DFT results

Calculations on ordered SrAl0.5In1.5S4 [#6] with PBE+D3(BJ) (remark: doubtful: it includes the strain energy of another functional's geometry) yield a formation energy per atom of -1.3 eV per atom.
Calculations on 6R-CaGe2 [R-3m] with DFT (PBE) (remark: doubtful: it includes the strain energy of another functional's geometry) yield a formation energy per atom of -0.5 eV per atom.
Calculations on MoWVSi6 [#42] with r2SCAN+SOC (remark: doubtful: it includes the strain energy of another functional's geometry) yield a formation energy per atom of -0.4 eV per atom.
With RPBE, we obtain for NbTa5C6 [#10] a formation energy per atom of -0.7 eV per atom.
With DFT (r2SCAN), we obtain for Au2PtAg3 [#5] a formation energy per atom of -0.1 eV per atom.
With DFT (LDA), we obtain for MgSiAsP [#24] a formation energy per atom of -0.3 eV per atom.
With PBE+D3(BJ), we obtain for Nb4FeSe8 [C2/m] a formation energy per atom of -0.8 eV per atom.
Calculations on sodium zinc orthosilicate [#7] with DFT (PBE) yield a formation energy per atom of -2.1 eV per atom.
With optB86b-vdW, we obtain for B2 MgAu (remark: doubtful: it includes the strain energy of another functional's geometry) a formation energy per atom of -0.6 eV per atom.
With vdW-DF-C09, we obtain for HfZrSi4 [Pmma] (remark: doubtful: it includes the strain energy of another functional's geometry) a formation energy per atom of -0.7 eV per atom.
With RPBE, we obtain for magnesium aluminate spinel a formation energy per atom of -2.8 eV per atom. Experiment gives it a formation enthalpy of -3.4053 eV/atom (298 K).
Calculations on Al2NiCo [#123] with DFT (LDA) (remark: doubtful: it includes the strain energy of another functional's geometry) yield a formation energy per atom of -0.6 eV per atom.
Calculations on a sheet of MoReS2Te2 [Cm] (1 layer) with DFT (PBE) (remark: doubtful: it includes the strain energy of another functional's geometry) yield a formation energy per atom of -0.3 eV per atom.
With MACE-MPA-0 (machine-learned potential), we obtain for Ru2CoCuAl2 [Cmmm] a formation energy per atom of -0.3 eV per atom.
With DFT (r2SCAN), we obtain for aluminum tetraoxycarbide [#36] (remark: doubtful: it includes the strain energy of another functional's geometry) a formation energy per atom of -2.5 eV per atom. Experiment gives it a formation enthalpy of -2303 kJ/mol (powder, 298.15 K, vapour pressure measurements).
Calculations on Hg7S2Te5 [#8] with SCAN (remark: doubtful: it includes the strain energy of another functional's geometry) yield a formation energy per atom of -0.1 eV per atom.
Calculations on yttrium indium oxide [#6] with revPBE (remark: doubtful: it includes the strain energy of another functional's geometry) yield a formation energy per atom of -2.3 eV per atom.
With DFT (PBE), we obtain for SnTaBa2O6 [#225] a formation energy per atom of -2.6 eV per atom.
With PBEsol+D3(BJ), we obtain for Sn2CuAg5 [#25] (remark: doubtful: it includes the strain energy of another functional's geometry) a formation energy per atom of 0.0 eV per atom.
Calculations on ordered ZnSe0.25Te0.375S0.375 [#6] with DFT (PBE) yield a formation energy per atom of -0.6 eV per atom.
Calculations on PbGeBr2I2 [#10] with rVV10 yield a formation energy per atom of -0.9 eV per atom.
Calculations on lead selenide [#63] with PET-OMAD-S (machine-learned potential) (remark: doubtful: it includes the strain energy of another functional's geometry) yield a formation energy per atom of -0.5 eV per atom. When PbSe (Fm-3m) is measured, the formation enthalpy is -102.9 kJ/mol, or -0.5332 eV/atom (298 K).
Calculations on Li4ZrTiSi2O10 [P4mm] with MACE-MPA-0 (machine-learned potential) yield a formation energy per atom of -2.9 eV per atom.
With MACE-MPA-0+D3(BJ) (machine-learned potential), we obtain for CdMgTe2 [P3m1] a formation energy per atom of -0.6 eV per atom.
Calculations on TaLaN2F2 [#36] with DFT (PBE) yield a formation energy per atom of -2.2 eV per atom.
Calculations on NbSTe [#160] with PET-OMat-S (machine-learned potential) (remark: doubtful: it includes the strain energy of another functional's geometry) yield a formation energy per atom of -0.7 eV per atom.
Calculations on ordered Si0.5Ge2.5C [#111] with DFT (PBEsol) yield a formation energy per atom of 0.5 eV per atom.
Calculations on MoNbGe4 [#26] with DFT (LDA) (remark: doubtful: it includes the strain energy of another functional's geometry) yield a formation energy per atom of -0.3 eV per atom.
With SevenNet-l3i5 (machine-learned potential), we obtain for BaSrHfZrO6 [Cm] a formation energy per atom of -3.3 eV per atom.
Calculations on Al2Mo [#65] with DFT (PBE) yield a formation energy per atom of -0.2 eV per atom.
With DFT (LDA), we obtain for TiCs2BrI4Cl [#8] a formation energy per atom of -1.7 eV per atom.
Calculations on LiPtSc2 [#225] with MACE-MPA-0 (machine-learned potential) yield a formation energy per atom of -0.7 eV per atom.